Computed values

## NaBO2 (sodium metaborate) (space group I-42d), in the AgBO2 lattice
rSCAN results
calculated Eg: 6.21 eV

## Y6WO12 (space group R-3), (11-20) in-plane biaxial strain of -1.5%
HSE06 results
calculated Eg: 4.51 eV

## NbW2Si6 (space group C222)
MS2 results
calculated Eg: 0.00 eV

## Ru2Ni (space group I4/mmm), on the lattice of Ru2Pt
r2SCAN-L results
calculated Eg: 0.00 eV

## BeZn2S3 (space group P3m1), at 1 GPa
HISS results
calculated Eg: 4.40 eV

## AuHg2InTe4 (space group I-42m), in the AgHg2InTe4 lattice
HSE06 results
calculated Eg: 0.00 eV

## MgSnF6 (space group R-3)
M06-2X results
calculated Eg: 9.73 eV

## InAl3N4 (space group Amm2), +3% equibiaxial strain in (001), other strain components zero
HSE06 results
calculated Eg: 2.91 eV

## BaMg2Sb2 (space group C2/c)
LMBJ results
calculated Eg: 1.54 eV

## Al7P4Sb2As (space group P1)
HSE06 results
calculated Eg: 1.90 eV

## TlSbTeO6 (space group P312), +2% biaxial strain in the (0001) plane, other dimensions held
PBEsol results
calculated Eg: 1.36 eV

## ScRhCu2 (space group I4/mmm)
HSE06 results
calculated Eg: 0.00 eV

## Hg6S5Se (space group R3m)
PBEsol results
calculated Eg: 0.00 eV

## WFe4 (space group Fmmm)
PBEsol+DMFT results
calculated Eg: 0.00 eV

## PbSnSSe (space group R3m)
r2SCAN results
calculated Eg: 0.30 eV

## LiKHgTe (space group F-43m)
DSH results
calculated Eg: 1.74 eV

## BaAu2P4 (space group Fddd)
HSE06 results
calculated Eg: 0.66 eV

## 3R-tungsten disulfide (space group R3m), (0001) in-plane biaxial strain of +3%
HSE12s results
calculated Eg: 0.84 eV
expt.: unstrained WS2 (3R, R3m): optical gap = 2.07 eV

## Ti2V2CN3 (space group Imm2)
HSE12+SOC results
calculated Eg: 0.00 eV

## Pb2Sb2O4BrCl (space group Amm2)
sX-LDA results
calculated Eg: 2.53 eV

## Sb2S2Se (space group R-3m)
r2SCANh results
calculated Eg: 1.11 eV
expt.: Sb2S2Se (alloy, Pnma): band gap = 1.42 eV (film, optical transmission)

## NbVTa2 (space group Fm-3m)
HSE06 results
calculated Eg: 0.00 eV

## Fr2CuAgO4 (space group Amm2)
DD-r2SCANH results
calculated Eg: 4.05 eV

## KRb3SeSO6 (space group P3m1)
HSE06 results
calculated Eg: 5.59 eV

## Fr2Na3Br4Cl (space group C2/m)
HSE06 results
calculated Eg: 5.01 eV

## BaCa3O4 (space group Pm-3m)
HSE06 results
calculated Eg: 3.87 eV

## SnGeSe4 (space group C2/m), (100) in-plane biaxial strain of +0.75%
optB88-vdW results
calculated Eg: 0.00 eV

## LiHg2TlSe2S2 (space group C2)
HSE06 results
calculated Eg: 1.04 eV

## ScTaP2 (space group R-3m), in the ScZrP2 lattice
PBEsol results
calculated Eg: 0.00 eV

## Si3Ge2Sn (space group I-4m2), uniaxial strain ε = +2.4% along [001]
HSE06 results
calculated Eg: 0.76 eV

## Ti3TaAl2C2 (space group P3m1)
HSE06 results
calculated Eg: 0.00 eV

## Mg2In2S3Te2 (space group P-3m1)
HSE06+D3 results
calculated Eg: 2.01 eV